DFT results

| Crystal | experiment | Functional | Mean atomic volume [A^3/atom] |
|---|---|---|---|
| CsCl-type RhIn | volume 16.32 Å³/atom (diffraction) | DFT (PBEsol) | 16.2 |